Simulation summary

- ilmenite cadmium metatitanate: r²SCAN+rVV10 volume 11.7 Å³/atom; vs observed: volume = 11.85 Å³/atom (diffraction)
- Co2OCl2 (space group Fddd): r²SCAN energy of formation -0.96 eV/atom
- Cd$_{2}$SnSe$_{4}$ (space group I-4): HSE calculated band gap 1.66 eV
- cristobalite-type boron orthophosphate: r²SCAN density 2.79 g/cm³, energy above competing phases -185 meV/atom, cohesive energy 5.97 eV/atom; vs observed: density = 2.804 g/cm³ (tetragonal, X-ray density, grown by chemical transport)